Crystal, Symmetry, Case, experimental value, Method, Remark, Result
Y2In, P63/mmc, -, -, DFT-PBEsol, -, density of states within about 0.2 eV of the Fermi level 1.391 states/eV per atom
HfZrTiN3, C2, -, -, DFT-r2SCAN, -, density of states within about 0.4 eV of the Fermi level 0.386 states/eV per atom
Na3MnH6, R-3, -1.2% (11-20) biaxial strain, -, CHGNet 0.3.0 (machine-learned potential), -, "energy relative to the unstrained cell -0.158 meV/atom; mean in-plane stress, positive in tension -0.703 GPa"
ZnScAsSe, R3m, -, -, PET-OMat-S (machine-learned potential), without LO-TO splitting, highest zone-center phonon 260 cm⁻¹
Ba2Sr2InGa3Al4, I4mm, -, -, DFT-HSE06, -, density of states within about 0.4 eV of the Fermi level 0.237 states/eV per atom
Nb2NiAl3, R-3m, -, -, DFT-r2SCAN, -, density of states within about 0.2 eV of the Fermi level 0.563 states/eV per atom
CuAgZnGeS4, I-4, -, -, DFT-r2SCAN, without LO-TO splitting, highest zone-center phonon 366 cm⁻¹
alpha-GeTe, R3m, at a pressure of 2 GPa, GeTe (R3m) at ambient pressure: highest zone-centre phonon 123 cm⁻¹ (Raman), DFT-r2SCAN, without LO-TO splitting, highest zone-center phonon 147 cm⁻¹